Calculated properties

According to GGA-PBEsol, Ba$_{2}$O$_{3}$Sr (P$\bar{3}$m1, No. 164) (remark: without LO-TO splitting) has a highest optical phonon frequency at Γ of 413 1/cm. According to PET-OMat-S (machine-learned potential), ordered Sc$_{0.5}$In$_{0.5}$N (Pmmn, No. 59) (remark: without LO-TO splitting) has a highest optical phonon frequency at Γ of 544 1/cm. At the GGA-PBE level, CGe$_{2}$Si (Pmm2, No. 25) (+2% uniaxial strain along [010], other dimensions held) (remark: without LO-TO splitting) shows a highest optical phonon frequency at Γ of 736 1/cm. According to SevenNet-0 (machine-learned potential), rock-salt niobium carbide (Fm$\bar{3}$m, No. 225) (+0.8% biaxial strain in the (001) plane) (remark: without LO-TO splitting) has a highest optical phonon frequency at Γ of 402 1/cm. As measured, unstrained NbC (Fm-3m) has a zone-centre TO phonon of 17 THz (zone-centre optical mode, TO and LO not distinguished). At the rev-vdW-DF2 level, wurtzite SiGe (P63mc) (remark: without LO-TO splitting) shows a highest optical phonon frequency at Γ of 396 1/cm. As measured, Si0.5Ge0.5 (diamond-type random alloy, Fd-3m) has a highest zone-centre phonon of 490 cm⁻¹ (film, 300 K, Raman scattering). At the r²SCAN level, CaSnO3 (Pm-3m) (on the lattice of CaTiO3) (remark: without LO-TO splitting) shows a highest optical phonon frequency at Γ of 961 1/cm. At the r²SCAN level, ordered Mg$_{0.5}$Zn$_{0.5}$O (P3m1, No. 156) (+3% uniaxial strain along [11-20]) (remark: without LO-TO splitting) shows a highest optical phonon frequency at Γ of 538 1/cm. At the LDA level, Ga$_{2}$N$_{3}$Y (P$\bar{3}$m1, No. 164) (remark: without LO-TO splitting) shows a highest optical phonon frequency at Γ of 630 1/cm. At the r²SCAN level, KLuS2 (R-3m) (+3% biaxial strain in the (10-10) plane) (remark: without LO-TO splitting) shows a highest optical phonon frequency at Γ of 277 1/cm. Experimentally, unstrained KLuS2 (R-3m) has a highest zone-centre phonon of 287 cm⁻¹ (single crystal, 300 K, Raman). At the SevenNet-l3i5 (machine-learned potential) level, CoNi2AgAl4 (Pmmm) (remark: doubtful: it relaxed to a cell whose proportions differ from the given one's by over 8%; without LO-TO splitting) shows a highest optical phonon frequency at Γ of 374 1/cm. At the GGA-PBE level, rutile SnO2 (P42/mnm) (at 12 GPa) (remark: without LO-TO splitting) shows a highest optical phonon frequency at Γ of 778 1/cm. When SnO2 (P42/mnm) at ambient pressure is measured, the highest zone-centre phonon is 781 cm⁻¹ (Raman). According to GGA-PBE, nickel monoaluminide (NiAl) (R$\bar{3}$m, No. 166) (+1.6% biaxial strain in the (0001) plane, other dimensions held) (remark: without LO-TO splitting) has a highest optical phonon frequency at Γ of 325 1/cm.